## Sb2Te3 (R-3m), +3% uniaxial strain along [11-20]
PBE+D3(BJ) results
c-axis length: 29.46 Å
ρ: 6.552 g/cm3
nearest-neighbor distance averaged over all atoms: 3.033 Å
shortest Te–neighbor distance in the first coordination shell: 3.003 Å
maximum distance from Te to its first-shell neighbors: 3.164 Å
mean transverse strain ε_trans: -0.995 %
experiment: unstrained Sb2Te3 (R-3m): density 6.488 g/cm³; unstrained Sb2Te3 (rhombohedral tetradymite, R-3m): a = 4.256, c = 30.363 Å (300 K, hexagonal setting, powder XRD)

## monoclinic Mg2CdZnO4 (Pm), strained +2.25% in shear between [001] and [010]
AM05 results
electron effective mass: 0.22 m0

## MgAl (P2/m)
DFT (PBEsol) results
shortest Mg–neighbor distance in the first coordination shell: 2.912 Å
maximum distance from Mg to its first-shell neighbors: 3.516 Å

## B-Ta2O5 (C2/c), strained +2.25% in shear between [001] and [010]
PET-OMat-S+D3(BJ) (machine-learned potential) results
strain-induced change in total energy: 2.655 meV per atom
shear stress τ: 3.086 GPa

## δ-GaSe (P63mc)
vdW-DF-C09 results
formation enthalpy: -0.59 eV/atom
experiment: GaSe (phase not stated): formation enthalpy -38 kcal/mol, or -0.824 eV/atom (298 K)

## cubic Ir3Al (Pm-3m)
DFT (r2SCAN) results
formation enthalpy: -0.37 eV/atom

## YScAlN3 (Imm2)
SevenNet-0 (machine-learned potential) results
lowest ω_opt(Γ) (< 0 if imaginary): -212.7 cm⁻¹

## monoclinic MnFe2Ni3 (P2/m), under biaxial strain of +3% in the (001) plane, other dimensions fixed
DFT (PBE) results
net magnetic moment μ: 1.80 μ_B/atom